We ran PBE on rock-salt HfN and found that its volume per atom is 12 A^3/atom. Experimentally, it has a volume of 11.53 Å³/atom (diffraction). We ran PBE on the aluminum nitride AlN (-2% biaxial strain in the (0001) plane) and found that its volume per atom is 10 A^3/atom. Measurements on unstrained AlN (P63mc) find a volume of 10.43 Å³/atom (diffraction). When In2PN (P-4m2) is calculated with PET-OMAD-S (machine-learned potential), the volume per atom is 20 A^3/atom. When gamma-MoC is calculated with PBE+SOC, the volume per atom is 10 A^3/atom. We ran rev-vdW-DF2 on CuPt-ordered In0.5Al0.5P and found that its volume per atom is 23 A^3/atom. We ran EAM (force field) on NiCu3 (P-6m2) and found that its volume per atom is 12 A^3/atom. When WSiC2 (R3m) is calculated with PET-OMAD-S (machine-learned potential), the volume per atom is 11 A^3/atom. We ran revPBE+D3 on AlSb (F-43m) (-3% uniaxial strain along [110]) and found that its volume per atom is 29 A^3/atom. In experiments on unstrained AlSb (F-43m), the volume is 28.86 Å³/atom (diffraction). When zinc-blende CdS (F-43m) (+1.5% biaxial strain in the (110) plane) is calculated with Stillinger-Weber (force field), the volume per atom is 25 A^3/atom. In experiments on unstrained CdS (F-43m), the volume is 24.81 Å³/atom (diffraction). When Li (Im-3m) is calculated with rev-vdW-DF2, the volume per atom is 20 A^3/atom. In experiments on it, the volume is 21.61 Å³/atom (293 K, diffraction). We ran PBEsol on B32 LiZn and found that its volume per atom is 14 A^3/atom. In experiments on LiZn (Fd-3m), the volume is 15.14 Å³/atom (diffraction). We ran optB88-vdW on Ruddlesden-Popper Ba2SnO4 (I4/mmm) (-0.8% uniaxial strain along [001]) and found that its volume per atom is 17 A^3/atom. Measurements on unstrained Ba2SnO4 (I4/mmm) find a volume of 16.17 Å³/atom (diffraction). When NbWMo2 (Fm-3m) is calculated with r2SCAN, the volume per atom is 16 A^3/atom. When the yttrium gallium nitride YGaN2 (P3m1) (-1.5% biaxial strain in the (11-20) plane) is calculated with PBEsol, the volume per atom is 14 A^3/atom. When ordered Rb0.5K0.5H (P4/mmm) is calculated with PBE, the volume per atom is 25 A^3/atom. When L12 ScAl3 (Pm-3m) is calculated with PBE, the volume per atom is 17 A^3/atom. When HfSiC2 (P-4m2) (-1% uniaxial strain along [100]) is calculated with PET-OMat-S+D3(BJ) (machine-learned potential), the volume per atom is 13 A^3/atom. We ran PBE on the cadmium telluride CdTe (at 1.5 GPa) and found that its volume per atom is 35 A^3/atom. When CdTe (F-43m) at ambient pressure is measured, the volume is 34.01 Å³/atom (diffraction). We ran PET-OMAD-S (machine-learned potential) on the rubidium platinum carbide Rb2PtC2 (P-3m1) and found that its volume per atom is 26 A^3/atom. In the lab, Rb2PtC2 (P-3m1) shows a volume of 26.08 Å³/atom (diffraction). When GaAl3N4 (I-42m) (-4.5% biaxial strain in the (100) plane) is calculated with SevenNet-0+D3(BJ) (machine-learned potential), the volume per atom is 10 A^3/atom. We ran SevenNet-0 (machine-learned potential) on the indium phosphide InP and found that its volume per atom is 26 A^3/atom. When it is measured, the volume is 25.41 Å³/atom (diffraction). When TiOS (P213) is calculated with PET-OMAD-S (machine-learned potential), the volume per atom is 13 A^3/atom. We ran r2SCAN on the W-Nb compound W5Nb3 (R32) and found that its volume per atom is 17 A^3/atom. We ran PBEsol on AlB2-type YB2 and found that its volume per atom is 12 A^3/atom. Experimentally, it has a volume of 12.12 Å³/atom (diffraction).